Q: What does SevenNet-0 (machine-learned potential) give for O3PbRb2 in Cmcm, #63 (remark: without LO-TO splitting)?
A: The highest zone-center phonon frequency is 548 cm-1.

Task: estimate the DFT (PBEsol) result for Au4P10Pb in R3m, #160.
Answer: density 7.157 g/cm³, mean distance to the nearest neighbour 2.288 Å, lattice constant a 7.542 Å, lattice constant c 18.44 Å and mean distance from the Au site to its first shell of neighbours 2.371 Å

Q: What does DFT (PBE) give for 6H-silicon carbide (remark: without LO-TO splitting)?
A: The highest zone-center phonon frequency is 919 cm-1.
Experiment gives SiC (3C (zinc blende), F-43m) a highest zone-centre phonon of 797.5 cm⁻¹ (292 K, FTIR reflectance).

Q: What does DFT (r2SCAN) give for Al4As2PSb in Pmm2, #25?
A: The hole mass (harmonic mean over directions) is 0.351 m_e, the shear modulus (Hill average) is 43.00 GPa, the Young's modulus (Hill average) is 107.9 GPa, the Poisson's ratio (Hill average) is 0.255 and the Vickers hardness (empirical estimate) is 6.492 GPa.

Task: estimate the DFT (PBEsol) result for MgO2Zn in P3m1, #156 (under biaxial strain of -1% in the (0001) plane).
Answer: volume 11.8 Å³/atom

Task: estimate the PET-OMat-S (machine-learned potential) result for thortveitite-type indium germanate (-1.6% uniaxial strain parallel to [100]).
Answer: energy relative to the unstrained cell 1.323 meV/atom and uniaxial stress, positive in tension -1.929 GPa

Task: estimate the DFT (PBE) result for AsCoV in Pnma, #62.
Answer: volume 12.9 Å³/atom

Q: What does DFT-LDA give for AuSn4 in Ccce, #68?
A: The lattice constant a is 6.499 Å, the lattice constant b is 11.67 Å, the lattice constant c is 6.394 Å, the density is 9.202 g/cm³ and the mean distance to the nearest neighbour is 2.838 Å.
In experiments on AuSn4 (Ccce), a = 6.547, b = 11.757, c = 6.496 Å (X-ray diffraction, on the paper's own axes). In experiments on AuSn4 (Aea2), the density is 8.931 g/cm³ (297.8 K, specific gravity of alloy at this composition).